Computed values

Within a learned potential, harmonic, on a structure that the potential relaxed and DFT didn't, Na5Mn2AlF12 (No. 14) is found to have a lowest Γ-point optical phonon frequency from a machine-learned potential (negative if imaginary) of 31 cm⁻¹, a highest Γ-point phonon frequency without LO-TO splitting (machine-learning potential) of 655 cm⁻¹, a phonon ω_min over cell-doubling q (ML potential, < 0 if imaginary) of 22 cm⁻¹, a phonon ω_max (MLIP) of 674 cm⁻¹ and a MLIP-predicted mean phonon wavenumber of 262 cm⁻¹.
CaSO4 (calcium sulphate) (No. 14) was studied in a learned potential, harmonic, on a structure that the potential relaxed and DFT didn't, where its lowest Γ-point optical phonon frequency from a machine-learned potential (negative if imaginary) equals 56 cm⁻¹, its highest Γ-point phonon frequency without LO-TO splitting (machine-learning potential) equals 1279 cm⁻¹, its phonon ω_min over cell-doubling q (ML potential, < 0 if imaginary) equals 40 cm⁻¹, its phonon ω_max (MLIP) equals 1294 cm⁻¹, its MLIP-predicted mean phonon wavenumber equals 500 cm⁻¹ and its first phononic band gap edge ratio from a machine-learned interatomic potential (upper/lower, 1 when there is no gap) equals 1.28. In experiments on CaSO4 (Cmcm), the highest zone-centre phonon is 1160 cm⁻¹ (Raman).
Ca2MnO4 (dicalcium manganate) (No. 139) was studied in a learned potential, harmonic, on a structure that the potential relaxed and DFT didn't, where its lowest Γ-point optical phonon frequency from a machine-learned potential (negative if imaginary) equals 164 cm⁻¹, its highest Γ-point phonon frequency without LO-TO splitting (machine-learning potential) equals 626 cm⁻¹, its phonon ω_min over cell-doubling q (ML potential, < 0 if imaginary) equals -145 cm⁻¹, its frequency of the most unstable phonon mode with a machine-learned interatomic potential (negative, or 0 if all modes are stable) equals -145 cm⁻¹ and its phonon ω_max (MLIP) equals 895 cm⁻¹.
Within a learned potential, harmonic, on a structure that the potential relaxed and DFT didn't, Na9CoGe6O18 (No. 148) is found to have a lowest Γ-point optical phonon frequency from a machine-learned potential (negative if imaginary) of -107 cm⁻¹, a highest Γ-point phonon frequency without LO-TO splitting (machine-learning potential) of 918 cm⁻¹, a phonon ω_min over cell-doubling q (ML potential, < 0 if imaginary) of -110 cm⁻¹, a frequency of the most unstable phonon mode with a machine-learned interatomic potential (negative, or 0 if all modes are stable) of -110 cm⁻¹ and a phonon ω_max (MLIP) of 941 cm⁻¹.
YZn12 (No. 139) (element: Y) was studied in a learned potential, harmonic, on a structure that the potential relaxed and DFT didn't, where its lowest Γ-point optical phonon frequency from a machine-learned potential (negative if imaginary) equals 69 cm⁻¹, its highest Γ-point phonon frequency without LO-TO splitting (machine-learning potential) equals 258 cm⁻¹, its phonon ω_min over cell-doubling q (ML potential, < 0 if imaginary) equals 52 cm⁻¹, its frequency of the most unstable phonon mode with a machine-learned interatomic potential (negative, or 0 if all modes are stable) equals 0 cm⁻¹, its phonon ω_max (MLIP) equals 277 cm⁻¹ and its MLIP-predicted mean phonon wavenumber equals 133 cm⁻¹.
BNSO5F2 (No. 1) was studied in a learned potential, harmonic, on a structure that the potential relaxed and DFT didn't, where its lowest Γ-point optical phonon frequency from a machine-learned potential (negative if imaginary) equals 62 cm⁻¹, its highest Γ-point phonon frequency without LO-TO splitting (machine-learning potential) equals 2395 cm⁻¹, its phonon ω_min over cell-doubling q (ML potential, < 0 if imaginary) equals 20 cm⁻¹, its frequency of the most unstable phonon mode with a machine-learned interatomic potential (negative, or 0 if all modes are stable) equals 0 cm⁻¹, its phonon ω_max (MLIP) equals 2398 cm⁻¹ and its MLIP-predicted mean phonon wavenumber equals 560 cm⁻¹.
Within a learned potential, harmonic, on a structure that the potential relaxed and DFT didn't, Mo2N (dimolybdenum nitride) (No. 141) is found to have a lowest Γ-point optical phonon frequency from a machine-learned potential (negative if imaginary) of 83 cm⁻¹, a highest Γ-point phonon frequency without LO-TO splitting (machine-learning potential) of 649 cm⁻¹, a phonon ω_min over cell-doubling q (ML potential, < 0 if imaginary) of 71 cm⁻¹, a frequency of the most unstable phonon mode with a machine-learned interatomic potential (negative, or 0 if all modes are stable) of 0 cm⁻¹, a phonon ω_max (MLIP) of 649 cm⁻¹ and a MLIP-predicted mean phonon wavenumber of 308 cm⁻¹.
TiNb2Te6 (P-31m) was studied in a learned potential, harmonic, on a structure that the potential relaxed and DFT didn't, where its lowest Γ-point optical phonon frequency from a machine-learned potential (negative if imaginary) equals 74 cm⁻¹, its highest Γ-point phonon frequency without LO-TO splitting (machine-learning potential) equals 275 cm⁻¹, its phonon ω_min over cell-doubling q (ML potential, < 0 if imaginary) equals 31 cm⁻¹, its frequency of the most unstable phonon mode with a machine-learned interatomic potential (negative, or 0 if all modes are stable) equals 0 cm⁻¹, its phonon ω_max (MLIP) equals 280 cm⁻¹ and its MLIP-predicted mean phonon wavenumber equals 131 cm⁻¹.
Within a learned potential, harmonic, on a structure that the potential relaxed and DFT didn't, YAl3C3 (No. 194) is found to have a lowest Γ-point optical phonon frequency from a machine-learned potential (negative if imaginary) of 68 cm⁻¹, a highest Γ-point phonon frequency without LO-TO splitting (machine-learning potential) of 842 cm⁻¹, a phonon ω_min over cell-doubling q (ML potential, < 0 if imaginary) of -86 cm⁻¹, a frequency of the most unstable phonon mode with a machine-learned interatomic potential (negative, or 0 if all modes are stable) of -86 cm⁻¹ and a phonon ω_max (MLIP) of 842 cm⁻¹.
Within a learned potential, harmonic, on a structure that the potential relaxed and DFT didn't, SrMn(CO3)2 (No. 163) is found to have a lowest Γ-point optical phonon frequency from a machine-learned potential (negative if imaginary) of 76 cm⁻¹, a highest Γ-point phonon frequency without LO-TO splitting (machine-learning potential) of 1451 cm⁻¹, a phonon ω_min over cell-doubling q (ML potential, < 0 if imaginary) of 20 cm⁻¹, a frequency of the most unstable phonon mode with a machine-learned interatomic potential (negative, or 0 if all modes are stable) of 0 cm⁻¹, a phonon ω_max (MLIP) of 1585 cm⁻¹ and a MLIP-predicted mean phonon wavenumber of 539 cm⁻¹.
Cu2TiO3 (No. 59) was studied in a learned potential, harmonic, on a structure that the potential relaxed and DFT didn't, where its lowest Γ-point optical phonon frequency from a machine-learned potential (negative if imaginary) equals 49 cm⁻¹, its highest Γ-point phonon frequency without LO-TO splitting (machine-learning potential) equals 885 cm⁻¹, its phonon ω_min over cell-doubling q (ML potential, < 0 if imaginary) equals 37 cm⁻¹, its frequency of the most unstable phonon mode with a machine-learned interatomic potential (negative, or 0 if all modes are stable) equals 0 cm⁻¹, its phonon ω_max (MLIP) equals 885 cm⁻¹ and its MLIP-predicted mean phonon wavenumber equals 319 cm⁻¹.
Within a learned potential, harmonic, on a structure that the potential relaxed and DFT didn't, GaPO3ClF (No. 143) is found to have a lowest Γ-point optical phonon frequency from a machine-learned potential (negative if imaginary) of 12 cm⁻¹, a highest Γ-point phonon frequency without LO-TO splitting (machine-learning potential) of 1149 cm⁻¹, a phonon ω_min over cell-doubling q (ML potential, < 0 if imaginary) of -24 cm⁻¹, a frequency of the most unstable phonon mode with a machine-learned interatomic potential (negative, or 0 if all modes are stable) of -24 cm⁻¹ and a phonon ω_max (MLIP) of 1250 cm⁻¹.
Ca12Se3F20 (No. 5) was studied in a learned potential, harmonic, on a structure that the potential relaxed and DFT didn't, where its lowest Γ-point optical phonon frequency from a machine-learned potential (negative if imaginary) equals 41 cm⁻¹, its highest Γ-point phonon frequency without LO-TO splitting (machine-learning potential) equals 455 cm⁻¹, its phonon ω_min over cell-doubling q (ML potential, < 0 if imaginary) equals 7 cm⁻¹, its frequency of the most unstable phonon mode with a machine-learned interatomic potential (negative, or 0 if all modes are stable) equals 0 cm⁻¹, its phonon ω_max (MLIP) equals 457 cm⁻¹ and its MLIP-predicted mean phonon wavenumber equals 242 cm⁻¹.
Within a learned potential, harmonic, on a structure that the potential relaxed and DFT didn't, La2NiTiO6 (No. 2) is found to have a lowest Γ-point optical phonon frequency from a machine-learned potential (negative if imaginary) of 73 cm⁻¹, a highest Γ-point phonon frequency without LO-TO splitting (machine-learning potential) of 755 cm⁻¹, a phonon ω_min over cell-doubling q (ML potential, < 0 if imaginary) of 48 cm⁻¹, a frequency of the most unstable phonon mode with a machine-learned interatomic potential (negative, or 0 if all modes are stable) of 0 cm⁻¹, a phonon ω_max (MLIP) of 765 cm⁻¹ and a MLIP-predicted mean phonon wavenumber of 326 cm⁻¹.
Within a learned potential, harmonic, on a structure that the potential relaxed and DFT didn't, KVWO6 (No. 9) is found to have a lowest Γ-point optical phonon frequency from a machine-learned potential (negative if imaginary) of 57 cm⁻¹, a highest Γ-point phonon frequency without LO-TO splitting (machine-learning potential) of 981 cm⁻¹, a phonon ω_min over cell-doubling q (ML potential, < 0 if imaginary) of 25 cm⁻¹, a frequency of the most unstable phonon mode with a machine-learned interatomic potential (negative, or 0 if all modes are stable) of 0 cm⁻¹, a phonon ω_max (MLIP) of 1013 cm⁻¹ and a MLIP-predicted mean phonon wavenumber of 375 cm⁻¹.
In2AsTe (No. 166) was studied in a learned potential, harmonic, on a structure that the potential relaxed and DFT didn't, where its lowest Γ-point optical phonon frequency from a machine-learned potential (negative if imaginary) equals 78 cm⁻¹, its highest Γ-point phonon frequency without LO-TO splitting (machine-learning potential) equals 147 cm⁻¹, its phonon ω_min over cell-doubling q (ML potential, < 0 if imaginary) equals 39 cm⁻¹, its frequency of the most unstable phonon mode with a machine-learned interatomic potential (negative, or 0 if all modes are stable) equals 0 cm⁻¹, its phonon ω_max (MLIP) equals 170 cm⁻¹ and its MLIP-predicted mean phonon wavenumber equals 100 cm⁻¹.
Within a learned potential, harmonic, on a structure that the potential relaxed and DFT didn't, CuGaO2 (copper gallium oxide) (No. 166) is found to have a lowest Γ-point optical phonon frequency from a machine-learned potential (negative if imaginary) of 131 cm⁻¹, a highest Γ-point phonon frequency without LO-TO splitting (machine-learning potential) of 753 cm⁻¹, a phonon ω_min over cell-doubling q (ML potential, < 0 if imaginary) of 48 cm⁻¹, a frequency of the most unstable phonon mode with a machine-learned interatomic potential (negative, or 0 if all modes are stable) of 0 cm⁻¹, a phonon ω_max (MLIP) of 796 cm⁻¹ and a MLIP-predicted mean phonon wavenumber of 361 cm⁻¹. In the lab, it shows a highest zone-centre phonon of 729 cm⁻¹ (rhombohedral delafossite, Raman spectroscopy).
AgGa2Al2 (I4/mmm) was studied in a learned potential, harmonic, on a structure that the potential relaxed and DFT didn't, where its lowest Γ-point optical phonon frequency from a machine-learned potential (negative if imaginary) equals 28 cm⁻¹, its highest Γ-point phonon frequency without LO-TO splitting (machine-learning potential) equals 286 cm⁻¹, its phonon ω_min over cell-doubling q (ML potential, < 0 if imaginary) equals -4 cm⁻¹ and its phonon ω_max (MLIP) equals 294 cm⁻¹.
SiO2 (silicon dioxide) (No. 70) was studied in a learned potential, harmonic, on a structure that the potential relaxed and DFT didn't, where its lowest Γ-point optical phonon frequency from a machine-learned potential (negative if imaginary) equals -70 cm⁻¹, its highest Γ-point phonon frequency without LO-TO splitting (machine-learning potential) equals 1311 cm⁻¹, its phonon ω_min over cell-doubling q (ML potential, < 0 if imaginary) equals -65 cm⁻¹, its frequency of the most unstable phonon mode with a machine-learned interatomic potential (negative, or 0 if all modes are stable) equals -70 cm⁻¹ and its phonon ω_max (MLIP) equals 1324 cm⁻¹. In experiments on SiO2 (rutile (stishovite), P42/mnm), the highest zone-centre phonon is 967 cm⁻¹ (Raman scattering).